crystal; symmetry; method; remark; calculated band gap Eg [eV]; experimental value
hexagonal K4SrHg4C24; No. 191; GGA-PBEsol; -; 0.0; -
tetragonal potassium uranate; No. 139; r²SCAN; -; 2.2; -
cubic perovskite barium cerate; -; HSE; -; 4.3; BaCeO3 (Pnma): optical gap 4.1 eV (at an unstated temperature, by optical absorption spectroscopy)
trigonal cesium hexafluorohafnate; No. 164; HSE; -; 9.6; -
orthorhombic AuAlTe2; No. 72; HSE; -; 1.5; -
monoclinic KNaZrTe3; No. 4; r2SCAN+rVV10; -; 1.3; -
cubic Rb2NaTlF6; No. 225; HSE; -; 5.7; -
triclinic Ac2MgSi3O10; No. 2; HSE; -; 6.2; -
BiNbO4; C2/c; DD-r2SCANH with spin-orbit coupling; -; 3.8; BiNbO4 (phase not stated): band gap 2.6 eV
tetragonal cadmium diphosphide; -; r²SCAN; -; 1.7; band gap 2.02 eV (single crystal, 293 K)
trigonal Sn2(BF4)Cl3; No. 157; HSE; -; 3.5; -
BaPtV2O8; C2/m; HSE; -; 3.3; -
rhombohedral Mg2ZnTeO6; No. 146; an optimally tuned hybrid with spin-orbit coupling; -; 5.3; -
orthorhombic NdRe2B2; No. 70; r²SCAN; 4f levels left out; 0.0; -
triclinic Te3O7; No. 2; r2SCAN+rVV10; -; 1.5; -
trigonal MgMoTe2Br2; No. 156; HSE06 with spin-orbit coupling; -; 1.0; -